{"compound": "fcc Fe", "lab value": "Young's modulus = 120 GPa (austenite (fcc), 1185 K, dynamic technique), C44 = 77 GPa (fcc, 1428 K); Fe (α, Im-3m): shear modulus = 80 GPa (298 K)", "method": "PBE", "remark": "not the ground state", "DOS near EF (about ±0.2 eV) [states/eV per atom]": 1.490, "Fermi-surface average of vF [10⁵ m/s]": 3.716, "electron spin polarization in an energy window around EF [%]": 18.84, "Voigt–Reuss–Hill shear modulus [GPa]": 137.8, "polycrystalline Young's modulus (Hill) [GPa]": 337.6, "elastic tensor component C44 [GPa]": 179.4}
{"compound": "orthorhombic Cd₃F₂Br₂Cl₂", "space_group": "Fmmm", "system": "+1% axial strain along [001] at fixed cross-section", "method": "HSE06@PBE", "calculated direct gap Eg,dir [eV]": 3.310}
{"compound": "Y3Si6N11", "space_group": "P4bm", "system": "-1% biaxial strain in the (001) plane", "method": "PBEsol", "calculated band-gap energy [eV]": 3.03}
{"compound": "PtS2", "space_group": "P-3m1", "system": "+2% uniaxial strain along [1-100]", "lab value": "unstrained PtS2 (P-3m1): volume = 18.26 Å³/atom (diffraction)", "method": "GFN1-xTB (tight binding)", "average volume per atom [Å³/atom]": 16.8}
{"compound": "orthorhombic CaMg₃H₈", "space_group": "Immm", "system": "pressure: 4.5 GPa", "method": "PBEsol", "average volume per atom [Å³/atom]": 10.3}
{"compound": "clinopyroxene MgGeO₃", "system": "pressure: 6 GPa", "method": "rev-vdW-DF2", "electron effective mass m* [m_e]": 0.36}
{"compound": "orthorhombic Co₂PtNi", "space_group": "Cmmm", "system": "uniaxial strain ∥ [001]: -1.5%", "method": "vdW-DF-C09", "net spin moment [μ_B/atom]": 1.09}
{"compound": "cubic BaZrO₃", "space_group": "Pm3̄m", "system": "pressure: 6 GPa", "lab value": "BaZrO3 (Pm-3m) at ambient pressure: a = 4.19 Å; BaZrO3 (cubic, Pm-3m) at ambient pressure: density = 6.26 g/cm³ (theoretical density)", "method": "PBE", "unit-cell edge length a [Å]": 4.179, "ρ [g/cm^3]": 6.290, "mean distance to the closest neighbouring atom [Å]": 2.263, "smallest first-neighbour distance of oxygen [Å]": 2.090, "distance from O to its farthest first-shell neighbor [Å]": 2.090, "change in cell volume [%]": -3.618}
{"compound": "tetragonal Te", "space_group": "P4/mmm", "lab value": "Te (P3121): volume = 33.94 Å³/atom (diffraction)", "method": "PBE+D3", "average volume per atom [Å³/atom]": 32.1}
{"compound": "ScInN2", "space_group": "Pmn21", "method": "r2SCAN", "unit-cell edge length a [Å]": 3.502, "cell length b [Å]": 6.940, "cell parameter along the c axis [Å]": 4.933, "ρ [g/cm^3]": 5.202, "mean distance to the closest neighbouring atom [Å]": 2.113, "smallest first-neighbour distance of nitrogen [Å]": 2.094}
{"compound": "tetragonal GaScN₂", "space_group": "P4/mmm", "method": "optB86b-vdW", "calculated band-gap energy [eV]": 0.00}
{"compound": "WRu2Al", "space_group": "Fm-3m", "method": "PBEsol", "minimum optical phonon frequency ω_min at the Γ point (imaginary modes negative) [cm⁻¹]": 148.4}
{"compound": "tetragonal TaSbO₅", "space_group": "I4mm", "method": "PBE", "average volume per atom [Å³/atom]": 19.0}
{"compound": "L12 TiPd3", "space_group": "Pm-3m", "lab value": "volume = 13.94 Å³/atom (diffraction)", "method": "MACE-MPA-0 (machine-learned potential)", "average volume per atom [Å³/atom]": 15.1}
{"compound": "zinc-blende InP", "space_group": "F-43m", "lab value": "band gap = 1.3 eV (sphalerite)", "method": "GW (G₀W₀@PBE)", "calculated band-gap energy [eV]": 1.21}
{"compound": "orthorhombic MnRu₃", "space_group": "Cmmm", "method": "WC", "net spin moment [μ_B/atom]": 0.87}
{"compound": "hcp La", "space_group": "P6₃/mmc", "system": "initially HCP", "lab value": "La (Fm-3m): volume = 37.03 Å³/atom (diffraction)", "method": "PET-OMAD-S (machine-learned potential)", "remark": "doubtful: it relaxed to a cell whose proportions differ from the given one's by over 8%", "average volume per atom [Å³/atom]": 33.8}
{"compound": "InGaS2", "space_group": "P63mc", "method": "LDA (VWN)", "calculated band-gap energy [eV]": 0.75}
{"compound": "Ti4MoAl3", "space_group": "Cm", "system": "-2% biaxial strain in the (100) plane", "method": "PBE", "remark": "doubtful: the average over energy may be far from the value at the Fermi level itself, and can even change the other way", "DOS near EF (about ±0.2 eV) [states/eV per atom]": 0.814}
{"compound": "cubic In₂O", "space_group": "Pn3̄m", "method": "PET-OMAD-S (machine-learned potential)", "minimum optical phonon frequency ω_min at the Γ point (imaginary modes negative) [cm⁻¹]": -78.34}
{"compound": "trigonal WSTe", "space_group": "P3̄m1", "method": "PBE+D3(BJ)", "calculated direct gap Eg,dir [eV]": 1.517}
{"compound": "trigonal Au₄Cu₅Sn₃", "space_group": "P3m1", "method": "PET-OMat-S (machine-learned potential)", "average volume per atom [Å³/atom]": 17.2}
{"compound": "MgInAlO4", "space_group": "R3m", "system": "+1% uniaxial strain along [1-100]", "method": "PBE", "unit-cell edge length a [Å]": 3.338, "cell parameter along the c axis [Å]": 25.34, "ρ [g/cm^3]": 4.721, "mean distance to the closest neighbouring atom [Å]": 1.960, "smallest first-neighbour distance of oxygen [Å]": 1.869, "distance from O to its farthest first-shell neighbor [Å]": 2.212}
{"compound": "CsP2BiSe6", "space_group": "P21", "method": "PBE+D3(BJ)", "calculated direct gap Eg,dir [eV]": 1.974}
{"compound": "rock-salt LiI", "system": "pressure: 4 GPa", "lab value": "LiI (Fm-3m) at ambient pressure: electronic permittivity = 3.8 (tabulated), refractive index = 1.96 (at 470 nm, Eu-activated)", "method": "PBEsol", "average high-frequency dielectric constant": 4.766, "static refractive index n(0) averaged over directions": 2.183, "birefringence (ne − no)": 0.000}
{"compound": "orthorhombic GeSiO₄", "space_group": "Fmmm", "system": "pressure: 16 GPa", "method": "PBEsol", "calculated band-gap energy [eV]": 4.61}
{"compound": "MnCoNi6", "space_group": "C2/m", "system": "+1% biaxial strain in the (001) plane, other dimensions held", "method": "PBE", "net spin moment [μ_B/atom]": 1.10}
{"compound": "trigonal GaAlNP", "space_group": "P3m1", "system": "-1% (0001) biaxial strain", "method": "LDA", "remark": "without LO-TO splitting", "highest optical phonon frequency at Γ [cm⁻¹]": 558}
{"compound": "orthorhombic Ba₂ZrTiO₆", "space_group": "Amm2", "lab value": "Ba2ZrTiO6 (alloy, Pm-3m): band gap = 3.3 eV (diffuse reflectance)", "method": "HSE06", "calculated band-gap energy [eV]": 4.31}
{"compound": "hexagonal close-packed Ni", "system": "uniaxial strain ∥ [11̄00]: +1.6%", "lab value": "unstrained Ni (Fm-3m): volume = 10.94 Å³/atom (diffraction)", "method": "MEAM (force field)", "average volume per atom [Å³/atom]": 11.0}
{"compound": "Ta2MoHg", "space_group": "Fm-3m", "method": "WC", "remark": "doubtful", "DOS at EF [states/eV per atom]": 0.262, "Fermi-surface average of vF [10⁵ m/s]": 2.410}
{"compound": "tetragonal Ba₃ZrTi₂O₉", "space_group": "P4mm", "system": "-2% (001) biaxial strain", "method": "PBEsol", "unit-cell edge length a [Å]": 3.971, "cell parameter along the c axis [Å]": 12.50, "ρ [g/cm^3]": 6.259, "mean distance to the closest neighbouring atom [Å]": 2.107, "smallest first-neighbour distance of oxygen [Å]": 1.817, "distance from O to its farthest first-shell neighbor [Å]": 2.233}